Calculated properties

Q: What does OFR2 give for intermetallic Zr2CrZn3 [R-3m]?
A: The density of electronic states g(E) within roughly 0.4 eV on either side of the Fermi level is 0.914 states/eV per atom and the largest atomic spin magnetic moment is 2.833 μB.

Task: estimate the rVV10 result for KGaSSe [R3m] (at the lattice parameters of TlGaSSe) (remark: without LO-TO splitting).
Answer: highest phonon wavenumber at q = 0 (without LO–TO splitting) 259 cm⁻¹

Q: What does optB88-vdW give for intermetallic TiNbVW [F-43m] (-0.75% biaxial strain parallel to (001))?
A: The density of electronic states g(E) within roughly 0.2 eV on either side of the Fermi level is 1.682 states/eV per atom, the average vF is 3.796 10⁵ m/s, the strain energy Es is 1.367 meV per atom and the average in-plane stress (σxx + σyy)/2 (tensile > 0) is -2.052 GPa.

Q: What does r2SCAN give for half-Heusler TaFeSb?
A: The unit cell dimension a is 5.916 Å, the volumetric mass density is 11.50 g/cc, the average nearest-neighbor distance ⟨dNN⟩ is 2.562 Å, the distance from iron to the closest atom in its first coordination shell is 2.562 Å and the longest Fe bond length in the first coordination shell is 2.562 Å.
As measured, it has a = 5.938 Å (cubic half-Heusler, ceramic, powder XRD).

Q: What does PET-MAD-S 1.6 (machine-learned potential) give for rubidium cadmium thallium chloride (RbCdTlCl6) [P312]?
A: The c44 is 7.34 GPa, the Poisson's ratio νH in the Hill approximation is 0.318, the polycrystalline P-wave velocity is 2.622 km s⁻¹, the polycrystalline transverse sound velocity is 1.354 km s⁻¹ and the Debye temperature from elastic constants is 141.2 K.

Q: What does MS1 give for silver mercury gallium oxide (AgHg2GaO4) [I-42m]?
A: The density of electronic states g(E) within roughly 0.2 eV on either side of the Fermi level is 0.314 states/eV per atom.

Q: What does PBEsol give for lutetium gallium germanide (LuGa2Ge2) [I4/mmm]?
A: The lowest zone-centre optic mode frequency (negative when imaginary) is -37.33 cm⁻¹.

Q: What does HSE06 give for ilmenite-type MgGeO3 [R-3]?
A: The theoretical direct band gap is 6.152 eV.
As measured, MgGeO3 (Pbca) has an optical gap of 5.68 eV (polycrystal, 295 K, diffuse reflectance).

Q: What does LDA give for aluminium arsenide (AlAs) [P42/mnm] (uniaxially strained by -2.4% along [110])?
A: The average volume per atom is 23 A^3/atom.
In experiments on unstrained AlAs (F-43m), the volume is 22.67 Å³/atom (diffraction).

Task: estimate the PBEsol result for Na3BiSe4 [Cmmm].
Answer: lowest zone-centre optic mode frequency (negative when imaginary) 41.43 cm⁻¹

Q: What does r²SCAN+D3(BJ) give for Ge2STe3 [Cm] (+0.8% biaxial strain parallel to (001)) (remark: doubtful: a label or description may not fit the structure that was computed)?
A: The strain energy Es is 0.621 meV per atom and the average in-plane stress (σxx + σyy)/2 (tensile > 0) is 0.390 GPa.

Task: estimate the PBEsol result for ZrCdNAs [R-3m] (at the lattice parameters of ThCdNAs).
Answer: average nearest-neighbor distance ⟨dNN⟩ 2.323 Å and average distance from the Zr site to its 4 nearest neighbors 2.315 Å

Q: What does LDA give for RuWCN [I41md]?
A: The theoretical bandgap energy is 0.0 eV.

Task: estimate the LDA+U result for ceria (cerium(IV) oxide).
Answer: static relative permittivity 22
As measured, CeO2 (Fm-3m) has a static permittivity of 21.2 (293 K, at 0.5 to 1.5 MHz).

Q: What does HSE06 give for tin(IV) sulfide (SnS2) [Pbcn]?
A: The average volume per atom is 22 A^3/atom.

Task: estimate the r²SCAN+rVV10+SOC result for scandium gallium aluminum arsenide (ScGa4AlAs6) [P3m1].
Answer: average volume per atom 23 A^3/atom

Q: What does r²SCAN+D3(BJ) give for CaS2O6 [R3]?
A: The electron effective mass m* is 0.98 m0.

Q: What does HSE06 give for NiB2 [Pmmn]?
A: The lowest zone-centre optic mode frequency (negative when imaginary) is 125.4 cm⁻¹.

Task: estimate the SevenNet-l3i5 (machine-learned potential) result for Si5CGe4 [R3m].
Answer: average volume per atom 20 A^3/atom

Q: What does rVV10 give for Ge3S5Se [Cm]?
A: The lowest zone-centre optic mode frequency (negative when imaginary) is 61.08 cm⁻¹.

Task: estimate the r2SCAN result for body-centered tetragonal indium metal.
Answer: ab-plane electron-phonon resistivity at 300 K 10.39 μΩ·cm, phonon-limited electrical resistivity ρc at 300 K 11.35 μΩ·cm, electron-phonon coupling parameter 1.214 and electron mean free path λ (300 K) 7.161 nm
Experiment gives it a resistivity of 8.33 μΩ cm (in the basal plane, 298 K), a resistivity of 8 μΩ cm (tetragonal, single crystal, along c, 298 K) and an electron–phonon coupling constant of 0.81.

Q: What does r2SCAN give for Ag2Al2SSe3 [C2] (remark: without LO-TO splitting)?
A: The highest phonon wavenumber at q = 0 (without LO–TO splitting) is 419 cm⁻¹.

Q: What does SCAN+rVV10 give for AlGa3Se2S2 [Pm]?
A: The formation energy from the elements is -0.8 eV per atom.

Q: What does PET-OMat-S (machine-learned potential) give for intermetallic NbTiZnIn [P4mm]?
A: The bulk modulus B0 is 116 GPa.